Computed values

KSr2InBr6 (potassium strontium indium bromide) [R3] by r²SCAN -> computed smallest direct gap 3.916 eV
geikielite (MgTiO3) [R-3], -3.6% uniaxial strain along [1-100], other dimensions held by AM05 -> computed smallest direct gap 3.629 eV; vs experimental value: unstrained MgTiO3 (geikielite, R-3): band gap 3.7 eV
chalcopyrite CdGeAs2, at 2 GPa by GW (G0W0 from HSE06) -> computed smallest direct gap 0.847 eV; vs experimental value: CdGeAs2 (I-42d) at ambient pressure: band gap 0.53 eV
Zn4SSe2Te [Pmm2] by r2SCAN0 -> computed smallest direct gap 3.067 eV
Ti2PtNiGe2 [R3m] by DD-r2SCANH -> computed smallest direct gap 1.574 eV
Y3GaAl2N6 [P3m1] by SCAN+rVV10 -> computed smallest direct gap 2.497 eV
CsBa2TaO5 [Immm], on the lattice of RbBa2TaO5 by HSE06 -> computed smallest direct gap 4.711 eV
bromellite (BeO) by HSE06 -> computed smallest direct gap 9.638 eV; vs experimental value: band gap 10.6 eV (wurtzite)
Sr4Mg2BiAsSb2 [Pm], on the lattice of Ba4Mg2BiAsSb2 by LDA -> computed smallest direct gap 0.698 eV
tetragonal MoSrO4, (100)-plane biaxial strain: +4.5%, cell clamped out of plane by HSE06 -> computed smallest direct gap 5.221 eV
Cs2Hg3Sn2S8 [P-1] by HSE06 -> computed smallest direct gap 2.795 eV
PbCu2GeCl6 [R-3] by evGW@r2SCAN -> computed smallest direct gap 3.367 eV
YScO4 (yttrium scandium oxide) [Cm] by r2SCAN+D3(BJ)-ATM -> computed smallest direct gap 4.176 eV
Pb5SSe2Te2 [R3m] by HSE06 -> computed smallest direct gap 0.883 eV, hole mass (harmonic mean over directions) 0.151 m_e
Ba6MgZnO8 (barium magnesium zinc oxide) [R32] by r²SCAN -> computed smallest direct gap 2.545 eV
BaSnN2 (barium tin nitride) [I-42d] by RS-DDH -> computed smallest direct gap 2.639 eV